Fe$_4$GaSb (P$\bar{6}$2m, hexagonal); r2SCAN; mean surface energy of the equilibrium shape 1.04 J/m²; share of the equilibrium shape on its main form of face 60 %; flatness of the equilibrium shape 1; elongation of the equilibrium shape 1.49; sphericity of the equilibrium shape 0.92; formation energy of a 5 nm particle 0.213 eV per atom
SrCa2Ni3Ir3 (C2/m); r2SCAN; calculated band gap 0.00 eV
FePd3Cd (Cmmm); r2SCAN; density 10.58 g/cm³; energy above competing phases 11 meV/atom; cohesive energy 3.87 eV/atom; states at Fermi level 0.61 per eV per atom
OsSi$_2$P$_4$ (P2$_1$, monoclinic), (100)-oriented surface; r2SCAN (remark: may be polar); surface energy 1.37 J/m2
Y$_3$Ru (Pnma, orthorhombic); r2SCAN; volume 26.9 Å³/atom
zincblende magnesium telluride; HSE06+D3; volume 32.1 Å³/atom [experiment: MgTe (P63mc): volume = 33.00 Å³/atom (diffraction)]
Cu6Hg3As4S12 (R3); HSE06; calculated band gap 1.30 eV
TiO2 (Pc); r2SCAN; magnetic moment 0.00 μB/atom
CsY$_{12}$Bi$_9$Te$_6$ (P$\bar{3}$1m, trigonal); r²SCAN+rVV10; shear modulus 12 GPa; Young's modulus 30 GPa
K$_2$InCr$_2$HfSe$_8$ (C2/m, monoclinic); r2SCAN (remark: the magnetic order is undecided); largest atomic moment 2.91 μB; magnetisation 0.16 T; size of the spin polarisation at Fermi level 30 %; lead of parallel spins over the best other order 1 meV per magnetic atom
KSc$_3$Zr$_2$S$_6$ (R$\bar{3}$m, rhombohedral); r2SCAN; magnetic moment 0.00 μB/atom
ZnGa$_5$HfN$_7$ (Cm, monoclinic), (91$\bar{2}$)-oriented surface; r2SCAN; surface energy 1.86 J/m2
Ba$_3$Sb$_2$Te$_6$ (R$\bar{3}$c, rhombohedral), (0001)-oriented surface; r2SCAN; surface energy 0.16 J/m2
spurrite Ca$_5$Si$_2$O$_8$(CO$_3$); r2SCAN; formation energy -3.10 eV/atom [experiment: formation enthalpy = -1410.1 kcal/mol, or -3.2183 eV/atom (spurrite)]
Ba3SnO (P63/mmc), (11-21) surface; r²SCAN+rVV10; surface energy 0.69 J/m2
AsS$_3$ (I2$_1$3, cubic); r²SCAN+rVV10; bulk modulus 18 GPa